Computed values

MnP-type PtGe [Pnma]
functional: DFT-PBE
formation enthalpy: -0.46 eV/atom
experiment: formation enthalpy = -90.79 kJ/mol (direct synthesis calorimetry)

ordered Ta0.5Nb0.5N [P-6m2]
functional: DFT-PBE
formation enthalpy: -1.11 eV/atom

ScGaYAlN4 [Pm]
functional: DFT-PBEsol
formation enthalpy: -1.27 eV/atom

Hf2Au [I4/mmm]
functional: PET-OMat-S (machine-learned potential)
formation enthalpy: -0.45 eV/atom

Al4B4AsP5Sb2 [P1]
functional: DFT-PBEsol
formation enthalpy: -0.07 eV/atom

CuPt-ordered In0.5Ga0.5As
functional: PET-OMAD-S (machine-learned potential)
formation enthalpy: -0.23 eV/atom

HfMn3Fe3Si4Ge2 [P1]
functional: DFT-PBEsol
remark: not the ground state
formation enthalpy: -0.51 eV/atom

ordered InSe0.5S0.5 [P3m1]
functional: PBE+D3(BJ)
formation enthalpy: -0.53 eV/atom